{"compound": "Cs2LiMnCl6", "space_group": "Fm-3m", "method": "TPSS", "net magnetization [μB/atom]": 0.40}
{"compound": "Rh4CuAl3", "space_group": "Pmmm", "system": "at 4.5 GPa", "method": "r²SCAN", "unit cell dimension a [Å]": 2.951, "b [Å]": 4.166, "c-axis lattice parameter [Å]": 8.333, "D_calc [g/cm^3]": 9.015, "mean distance to the closest neighbouring atom [Å]": 2.526, "shortest Rh nearest-neighbour distance [Å]": 2.515}
{"compound": "iodine(V) fluoride", "space_group": "Cmc21", "system": "+1% (001) biaxial strain", "method": "DD-r2SCANH", "theoretical band gap E_g [eV]": 9.60}
{"compound": "TiMnO4", "space_group": "P21/c", "system": "+1% (001) biaxial strain", "method": "SevenNet-0 (machine-learned potential)", "cell volume per atom [Å³/atom]": 10.4}
{"compound": "hafnium triselenide", "space_group": "P21/m", "system": "-1% (001) biaxial strain", "method": "rev-vdW-DF2", "density of electronic states g(E) within roughly 0.2 eV on either side of the Fermi level [states/eV per atom]": 0.166, "strain energy [meV/atom]": 2.093, "mean in-plane normal stress in the tension-positive convention [GPa]": -1.198}
{"compound": "Pb5SO8", "space_group": "P21/c", "system": "+2% biaxial strain in the (001) plane", "experimental value": "unstrained Pb5SO8 (P21/c): volume 17.52 Å³/atom (diffraction)", "method": "GGA-PBEsol", "cell volume per atom [Å³/atom]": 18.1}
{"compound": "Sc3HfCo4", "space_group": "Pmmm", "system": "-0.75% (001) biaxial strain", "method": "r²SCAN", "density of electronic states g(E) within roughly 0.2 eV on either side of the Fermi level [states/eV per atom]": 0.341, "spin polarization near the Fermi level [%]": 42.37, "largest local magnetic moment (spin contribution) [μ_B]": 1.031}
{"compound": "Zr6ZnSb2", "space_group": "P-62m", "method": "r²SCAN", "formation energy per atom [eV per atom]": -0.62}